Formula  Space group  System  Functional  Remark  Result  experiment
TiV₅C₆(101̄) surface  C2/m, monoclinic  -  r²SCAN  -  workfunction 4.12 eV  -
Ta₅Se₂  I4/mmm, tetragonal  scheme: MBD-FI, parts: layers  HSE06+TS (on r2SCAN+rVV10's structures)  -  exfoliation energy per unit area (HSE06+TS-vdW) 73.3 meV/Å²  -
ordered Cd₀.₂Zn₀.₈O  I4̄, tetragonal  -  HSE06+D3  -  calculated E_g (direct) 2.01 eV; calculated E_gap with SO coupling 2.00 eV; density 6.08 g/cm3; formation energy ΔE_cp relative to the most competing phases 36 meV/atom  -
Zn₅Al₄  I4/mmm, tetragonal  -  r²SCAN  -  total magnetic moment per atom 0.00 Bohr magnetons per atom  -
YCo₃Ni₂(101̄0) surface  P6/mmm, hexagonal  -  r²SCAN  -  adsorption energy E_ads of O at the r2SCAN level -2.581 eV  -
Sr₇AgPd₂₄O₃₂  Im3̄, cubic  -  r²SCAN  -  ΔE_f -1.20 eV atom⁻¹  -
NdVO4  I41/amd  -  HSE06  4f levels left out  calculated E_gap 4.53 eV  optical gap 3.72 eV (at room temperature, by reflectance and optical absorption, on a single crystal)
KInO₂  R3̄m, rhombohedral  gap: HSE06, wavelength: 589, thickness: 500  r2SCAN with independent particles and HSE06's gap  -  polarization-dependent absorption edge shift 0.03 eV; optical absorption coefficient α at 589 nm 0.00 per μm; photovoltaic efficiency limit for an absorber thickness of 500 nm 0.0 %; ε_∞ (IPA) 3.48; Abbe's number 30.5  -
Sc2Te3  Fddd  -  HSE06  -  calculated E_g (direct) 0.60 eV  -
RbPrZnSe3  Cmcm  (041) surface  r²SCAN  -  surface energy γ 0.35 J m-2  -
RbBi₂Br₇  P1̄, triclinic  -  HSE06  -  calculated E_gap 3.70 eV  -
BaZnIn₃(001) surface  I4mm, tetragonal  -  r²SCAN  -  non-dissociative NH₃ adsorption energy with the r2SCAN functional -0.50 eV  -